Calculated properties

MACE-MPA-0 (machine-learned potential) predicts that MoVN₂ [P-6m2] has a volume of 9.5 Å³ per atom.
DFT (LDA) predicts that MoOS [F-43m] (under +5.4% shear between [001] and [110]) has a largest spin moment on one atom of 1.611 μB.
DFT (r2SCAN) predicts that SnZrBa₂O₆ [Fm-3m] has a static dielectric constant of 24.2.
DFT (LDA) gives TiZn2 [I4/mmm] a density of states within about 0.4 eV of the Fermi level of 0.662 states/eV per atom.
DFT (PBE) gives tetragonal LaOCl ((001) plane strained biaxially by +1.5%) (remark: without LO-TO splitting) a highest zone-center phonon frequency of 435 cm⁻¹.
DFT (r2SCAN) gives InRbTe₂ [I4/mcm] a melting point of 933.7 K.
revTPSS predicts that In₂Cu₃Li [P-3m1] has a density of states within about 0.4 eV of the Fermi level of 0.371 states/eV per atom.
DFT (PBE) predicts that AlGa₂N₃ [P3m1] (P3m1 ordering, 33% unlike pairs) has a calculated smallest direct gap of 2.259 eV. Measurements on AlGa2N3 (alloy, P63mc) find a band gap of 4.09 eV (film, photoluminescence peak).
MACE-MPA-0 (machine-learned potential) gives WZrTe₈ [P422] an elastic constant C44 of 21.51 GPa.
GFN1-xTB (tight binding) predicts that 2H-Ge (uniaxial strain ε = +1.6% along [11-20]) has a lowest optical phonon at the zone centre (negative if imaginary) of 48.75 cm⁻¹.
SevenNet-l3i5+D3(BJ) (machine-learned potential) predicts that Pb3ZrTi2O9 [Cmmm] has a formation energy of -2.37 eV per atom.
DFT (PBEsol) predicts that HfNbC2 [P4/mmm] has a formation energy of -0.83 eV per atom.
GLLB-SC gives As2S3 [P-1] (-2.25% uniaxial strain along [100]) a hole mass (harmonic mean over directions) of 1.431 m_e.
DFT (PBE) gives SnIn₂CdSb₄ [Cm] ((001) plane strained biaxially by +1.5%) (remark: doubtful) a density of states within about 0.2 eV of the Fermi level of 0.048 states/eV per atom.
MACE-MPA-0 (machine-learned potential) predicts that Zr₂LaNaO₆ [I-42m] (remark: without LO-TO splitting) has a highest zone-center phonon frequency of 754 cm⁻¹.
DFT (PBE) predicts that Nb₂AsP [Pc] has a shortest distance from As to its first shell of neighbours of 2.584 Å and a longest distance from As to its first shell of neighbours of 2.611 Å.
DFT (PBEsol) predicts that InLiCs₂Cl₆ [P4/mmm] ((001) plane strained biaxially by +1.6%, remaining dimensions unchanged) (remark: doubtful: the differences between the cells may be largely numerical noise or rounding) has a mean electron effective mass of 0.62 electron masses.
MACE-MPA-0 (machine-learned potential) predicts that HfZrN2 [P4/nmm] (remark: without LO-TO splitting) has a highest zone-center phonon frequency of 453 cm⁻¹.
DFT (PBEsol) gives A15 PtV₃ a density of states within about 0.2 eV of the Fermi level of 1.409 states/eV per atom.
hybrid DFT (HSE06) gives SnVS₄ [P3m1] ((0001) plane strained biaxially by -2.25%) a calculated band gap of 0.74 eV.
r²SCAN+rVV10 gives Al3NP2 [P3m1] an elastic constant C33 of 255.3 GPa, an elastic constant C44 of 49.02 GPa, a Poisson's ratio (Hill average) of 0.284, a Vickers hardness (empirical estimate) of 8.338 GPa, a longitudinal speed of sound in a polycrystal of 8.409 km/s and a transverse speed of sound in a polycrystal of 4.617 km/s.
vdW-DF-cx gives NiCoHfSi₂ [I-4m2] ((001) plane strained biaxially by +2.4%) a density of states within about 0.2 eV of the Fermi level of 0.823 states/eV per atom.
DFT (PBEsol) predicts that SiO2 [P6222] (+1% biaxial strain in the (0001) plane) has a volume of 13.9 Å³ per atom. Experimentally, unstrained SiO2 (P6222) has a volume of 13.23 Å³/atom (diffraction).
DFT (r2SCAN) predicts that Pb₂W [P6₂22] has a density of states within about 0.2 eV of the Fermi level of 0.561 states/eV per atom.
SevenNet-0 (machine-learned potential) gives PdLi₂H₂ [I4/mmm] a formation energy of -0.44 eV per atom.
DFT (r2SCAN) predicts that MoWN₂ [P3m1] (P3m1 ordering, 6% unlike pairs) has a volume of 10.1 Å³ per atom.
WC gives NiAs-type CrSb [P6₃/mmc] (ferromagnetic configuration) a density of states within about 0.4 eV of the Fermi level of 0.580 states/eV per atom, a spin polarisation near the Fermi level of 28.77 % and a largest spin moment on one atom of 2.631 μB. Experiment gives CrSb (B8_1 (NiAs type), P63/mmc) an ordered moment of 2.7 μB (for Cr, given as 2S, below Neel point, neutron diffraction).
optB88-vdW gives Sn₂La₃Ca₃ [Pmmm] (remark: without LO-TO splitting) a highest zone-center phonon frequency of 190 cm⁻¹.
DFT (PBEsol) predicts that V₂NbTiN₄ [P3m1] ((0001) plane strained biaxially by -1.5%) has a density of states within about 0.2 eV of the Fermi level of 0.457 states/eV per atom, an energy relative to the unstrained cell of 9.600 meV/atom and a mean in-plane stress, positive in tension of -9.682 GPa.
PBE+U gives Ti₃Bi₄O₁₂ [C2/m] (remark: doubtful: it includes the strain energy of another functional's geometry) an energy relative to the I4/mmm structure of -27.58 meV/atom.
DFT (PBEsol) gives InAl3P2As2 [Pmm2] (+3% biaxial strain in the (010) plane) a lattice constant a of 4.126 Å, a lattice constant b of 3.948 Å, a lattice constant c of 11.68 Å, a density of 3.557 g/cm³, a mean distance to the nearest neighbour of 2.458 Å and a shortest distance from Al to its first shell of neighbours of 2.416 Å.
Stillinger-Weber (force field) predicts that Cd₅S₂SeTe₂ [R3m] ((0001) plane strained biaxially by +2%, remaining dimensions unchanged) has an energy relative to the unstrained cell of 8.396 meV/atom and a mean in-plane stress, positive in tension of 2.246 GPa.